| crystal | symmetry | case | method | remark | result | measured |
|---|---|---|---|---|---|---|
| In2GaAlO6 | P-6m2 | neutral Li_{i}, calculated in a cell of 30 atoms | PBE | - | maximum host-atom displacement Δr_max 0.148 angstrom | - |
| In3Ga3PAs5 | R3 | neutral As_{Ga}, 24-site supercell, all Δμ = 0 relative to the elemental phases | r2SCAN | doubtful: it includes the strain energy of another functional's geometry | formation enthalpy 2.1 eV | - |
| Fe2CoNi | P4/mmm | (110) surface, 8.2 Å film | revPBE | - | total magnetic moment per atom 2.0 Bohr magnetons per atom | - |
| ScBi2FeO6 | R3 | neutral V_{Bi} (site 1 of 2), calculated in a cell of 30 atoms | PBE | - | net μ_spin per cell 11.99 μB; maximum atom-resolved spin moment 3.893 μB | - |
| GeSiO4 | P2 | - | r2SCAN | - | unit-cell parameter a 5.529 angstrom; lattice parameter b 4.951 angstrom; c-axis lattice parameter 8.592 angstrom; ρ_calc 3.489 g/cc; avg. NN distance rNN 1.651 angstrom; β angle of the conventional unit cell 90.07 deg | - |
| GaAl | C2/m | neutral Ga vacancy, 36-atom cell, Al-rich | r2SCAN | doubtful: it includes the strain energy of another functional's geometry | formation enthalpy 0.3 eV | - |
| Sc2InN3 | Immm | neutral N vacancy (site 1 of 2), under +2.4% of biaxial strain in the (001) plane ({110} on the underlying cubic axes), 30-atom cell | PBEsol | - | mean outward NN displacement Δr around the defect 0.068 angstrom; maximum host-atom displacement Δr_max 0.164 angstrom | - |
| HfSiO4 | P2_1/c | - | PBEsol | - | unit-cell parameter a 5.323 angstrom; lattice parameter b 4.569 angstrom; c-axis lattice parameter 5.298 angstrom; ρ_calc 7.451 g/cc; avg. NN distance rNN 1.833 angstrom; β angle of the conventional unit cell 110.6 deg | HfSiO4 (hafnon, zircon type, I41/amd): density 7 g/cm³ |
| xenotime-type LuPO4 | - | Ti_{Lu}, 1 in every 6 substituted | MACE-MPA-0 (machine-learned potential) | - | substitutional energy 3.6 eV | - |
| ZrSiC2 | R3m | (11-20) surface, 4.9 Å film | PBEsol | - | surface energy per unit area 1.8 J/m^2 | - |
| Ge2BiSbTe5 | Cm | - | PBEsol | without LO-TO splitting | maximum zone-center phonon frequency (no LO-TO splitting) 160 cm^-1 | - |
| Al3PAsSb | P3m1 | - | LDA | doubtful: it includes the strain energy of another functional's geometry | formation energy -0.4 eV/atom | - |
| Al3PAs2 | C222 | neutral Li_{i}, 24-site supercell, all Δμ = 0 relative to the elemental phases | PBE | - | formation enthalpy 0.4 eV | - |
| Mg3Cd5Hg2S2Se8 | Pm | - | PET-OMAD-S (machine-learned potential) | - | polycrystalline shear modulus in the Voigt-Reuss-Hill approximation 13.75 GPa; Young's modulus (Voigt–Reuss–Hill average) 37.83 GPa; highest Γ-point phonon frequency of the simulation cell 339.1 cm^-1; Cd4HgSSe4–Mg4HgSSe4 mixing energy (R3m endmembers as reference) 5.630 meV atom⁻¹; νH 0.376; longitudinal wave speed cL in a polycrystal 3.596 km s⁻¹ | - |
| (100) HfZrNbN3 surface | P2_1/m | t_film = 11.2 Å | PBE | - | avg. NN distance rNN 2.147 angstrom; height difference between the highest and lowest nuclei in the film 9.816 angstrom; min. internuclear distance 2.031 angstrom | - |
| Zr2Ir | I4/mcm | (101) surface, 8.5 Å film | PBEsol | - | surface energy per unit area 2.0 J/m^2 | - |
| (110) zinc-blende BP surface | F-43m | t_film = 6.4 Å | LDA | - | surface energy per unit area 2.4 J/m^2 | - |
| rucklidgeite (PbBi2Te4) | - | 2D form, thickness 1 layer | HSE06 | - | calculated electronic band gap 1.4 eV | PbBi2Te4 (R-3m): band gap 0.23 eV (an indirect gap, at 17 K, by angle-resolved photoemission, on a single crystal) |
| In7PAs6 | R3 | Pb_{In} (site 1 of 3), 1 in every 14 substituted | vdW-DF-cx | doubtful | net μ_spin per cell 0.258 μB; maximum atom-resolved spin moment 0.024 μB | - |
| Hg2SeTe | P3m1 | (11-20) surface, 6.7 Å film | PBE+D3(BJ) | - | conduction band minimum below the vacuum level 4.0 eV | - |
| (010) wolframite-type ScTaO4 surface | P2/c | t_film = 17.0 Å | r2SCAN | - | conduction band minimum below the vacuum level 2.7 eV | - |
| HfZrV2S3Se5 | - | 2D form | r2SCAN | doubtful: it includes the strain energy of another functional's geometry | formation energy -1.2 eV/atom | - |
| HgP4 | P21/c | (010) surface, 15.6 Å film | PBE0@PBE | - | conduction band minimum below the vacuum level 3.9 eV | - |
| In2SeS | R3m | 2D form, thickness 1 layer | PET-OMAD-S+D3(BJ) (machine-learned potential) | - | cleavage energy Ecl 0.5 J/m^2 | - |
| CoNi3Si2 | Pmc2_1 | As_{Si} (next to 4 Co and 6 Ni), 1 in every 8 substituted | r2SCAN | - | electronic DOS in a window of about ±0.4 eV centered on the Fermi energy 0.452 states/eV per atom | - |
| alpha-AgF2 | Pbca | - | r2SCAN+D3(BJ) | - | unit-cell parameter a 5.198 angstrom; lattice parameter b 5.638 angstrom; c-axis lattice parameter 5.572 angstrom; ρ_calc 5.933 g/cc; avg. NN distance rNN 2.089 angstrom; mean interlayer d-spacing 2.786 angstrom | a = 5.101, b = 5.568, c = 5.831 Å (diffraction, on the paper's own axes), density 5.942 g/cm³ (orthorhombic) |
| ε-CoSi | - | Zn_{Co}, 1 in every 16 substituted | PBEsol | - | substitutional energy 2.7 eV | - |
| (010) WCrSi4 surface | C2/m | t_film = 9.4 Å | PBEsol | doubtful | surface energy per unit area 3.0 J/m^2 | - |
| (100) Pb2SnSeTe2 surface | Imm2 | t_film = 8.9 Å | HSE06 | - | conduction band minimum below the vacuum level 3.7 eV | - |
| GaPO4 | C2221 | (110) surface, 4.8 Å film | HSE06@PBE | - | conduction band minimum below the vacuum level 3.2 eV | - |
| (100) GeSc2Se2Te2 surface | Imm2 | t_film = 8.3 Å | HSE06 | - | calculated minimum direct band gap 0.993 eV | - |
| Cs6Cl5Br | Cmmm | Se substituting for Cl (site 2 of 3), 20% Se | PBE | doubtful: the moment doesn't fit the electron count, so bands are partly filled on this k-mesh | net μ_spin per cell 0.667 μB; maximum atom-resolved spin moment 0.346 μB | - |